Calculated properties

The (0001) facet of hexagonal sodium bismuthide (space group P6<sub>3</sub>/mmc, no. 194) (film thickness 19.3 Å) was studied in PBEsol, where its average nearest-neighbor distance equals 3.153 Å, its separation of the film's two opposite outermost atomic planes equals 17.39 Å and its separation of the closest pair of atoms equals 3.123 Å.
Within SevenNet-0 (machine-learned potential), the (001) facet of tin(IV) sulfide (space group Fd-3m, no. 227) (film thickness 10.5 Å) is found to have a surface energy γ of 0.26 J/m².
Within PBEsol, Zr2NbN3 (space group P-3m1) is found to have a unit-cell parameter a of 3.181 Å, a c lattice constant of 7.753 Å, a crystal density of 7.759 g/cm³, an average nearest-neighbor distance of 2.237 Å and a separation of the closest pair of atoms of 2.217 Å.
Within SevenNet-0 (machine-learned potential), a substitutional oxygen impurity at the fluorine site (O<sub>F</sub>) in potassium tetrafluoroaurate (space group I4/mcm, no. 140) (substitution level 1/16) is found to have a substitution energy E<sub>sub</sub> of 2.62 eV.
niobium phosphide (space group I4<sub>1</sub>md, no. 109) was studied in r2SCAN, where its cell volume per atom equals 16.0 Å³ per atom.
Within HSE06@PBE, the (010) facet of ordered In<sub>0.5</sub>Ga<sub>0.5</sub>N (space group Cm, no. 8) (film thickness 5.0 Å) is found to have a theoretical minimum direct band gap of 1.661 eV. As measured, In0.5Ga0.5N (alloy, wurtzite, P63mc) has a band gap of 1.75 eV (film, 295 K, optical absorption).
ordered LiAl<sub>0.5</sub>Ga<sub>0.5</sub>I<sub>4</sub> (space group I-42m, no. 121) was studied in PET-OMAD-S (machine-learned potential) (remark: doubtful: it includes the strain energy of another functional's geometry), where its formation enthalpy equals -0.71 eV/atom.
Within PW91, Sn substituting for In (next to 4 Sb) in In4BAs2Sb3 (space group Cm) (1 in 12) is found to have a D(E) averaged from about 0.4 eV below to about 0.4 eV above E<sub>F</sub> of 0.141 states/eV per atom.
Within PBEsol, CdSnPAs (space group R3m) is found to have a cell volume per atom of 26.8 Å³ per atom.
Within PBEsol, the (010) surface of CoPtCu5 (space group Cm) (6.5 Å film) is found to have a surface energy γ of 2.03 J/m².
A substitutional palladium impurity at the rhodium site (Pd<sub>Rh</sub>) in intermetallic RhCoAl<sub>2</sub> (space group P4/mmm, no. 123) (doped with 12.5% palladium) was studied in PBEsol, where its D(E) averaged from about 0.4 eV below to about 0.4 eV above E<sub>F</sub> equals 0.405 states/eV per atom, its spin polarization around the Fermi energy equals 12.82 %, its net spin magnetic moment per cell equals 2.195 μ_B and its highest spin moment of any atom equals 0.396 μ_B.
Within PBE, neutral antisite iridium on the titanium sublattice (Ir<sub>Ti</sub>) in A15 Ti<sub>3</sub>Ir (32 atoms per supercell) is found to have a D(E) averaged from about 0.4 eV below to about 0.4 eV above E<sub>F</sub> of 1.216 states/eV per atom.
Within MACE-MPA-0 (machine-learned potential), zirconium titanium oxide (Zr<sub>5</sub>TiO<sub>6</sub>) (space group P-6, no. 174) is found to have a highest phonon frequency at q = 0 for the cell used in the calculation of 535.8 1/cm and an energy of mixing ΔE<sub>mix</sub> (reference states: TiO and ZrO, both in space group P-62m) of -8.000 meV per atom.
Within LAK, a 2D slab of ordered InSe<sub>0.5</sub>S<sub>0.5</sub> (space group C2/m, no. 12) (2 ML) is found to have an ionization energy of 5.87 eV.
ordered Cs<sub>0.25</sub>K<sub>0.75</sub>I<sub>0.5</sub>Br<sub>0.5</sub> (space group I4/mmm, no. 139) was studied in MS2, where its m<sub>e</sub>* equals 0.41 m0.
Within optB88-vdW, a 2D slab of tantalum niobium tungsten sulfide (TaNbWS<sub>6</sub>) (space group Cm, no. 8) (2 ML) (remark: doubtful) is found to have a work function Φ of 5.94 eV.
Within PBE+D3(BJ), a 2D slab of HfPtSe<sub>3</sub>Te (space group Pm, no. 6) (1L) is found to have a formation enthalpy of -0.59 eV/atom.
Within rev-vdW-DF2, a 2D slab of Fe<sub>2</sub>AsI (space group P4mm, no. 99) (3 ML) is found to have a cleaving energy of 0.57 J/m².
Within AM05, the (010) surface of HfSnS4 (space group Pc) (6.3 Å film) (remark: doubtful: it includes the strain energy of another functional's geometry) is found to have a surface energy γ of 0.38 J/m².
The (100) facet of FeTeS (space group Pmn2<sub>1</sub>, no. 31) (film thickness 7.2 Å) was studied in revTPSS (remark: doubtful: it includes the strain energy of another functional's geometry), where its surface energy γ equals 1.19 J/m².
Within HSE06@PBE, a 2D slab of SnPtSSe<sub>3</sub> (space group C2/m, no. 12) (2 ML) is found to have a theoretical E<sub>gap</sub> of 1.15 eV.
The (010) facet of orthorhombic molybdenum digermanide (film thickness 3.5 Å) was studied in PBE, where its D(E) averaged from about 0.2 eV below to about 0.2 eV above E<sub>F</sub> equals 0.695 states/eV per atom.
Neutral antisite magnesium on the zinc sublattice (Mg<sub>Zn</sub>) in ordered Mg<sub>0.5</sub>Zn<sub>0.5</sub>O (space group R3m, no. 160) (28 atoms per supercell) was studied in PBEsol+D3(BJ), where its theoretical largest gap near E<sub>F</sub> equals 1.976 eV and its theoretical occupied-unoccupied gap equals 1.976 eV. In the lab, Mg0.5Zn0.5O (alloy, P63mc) shows a band gap of 4.5 eV (film).
Within LDA, hafnium tungsten carbide (HfWC) (space group P3m1, no. 156) (remark: doubtful: it includes the strain energy of another functional's geometry) is found to have a formation enthalpy of -0.44 eV/atom.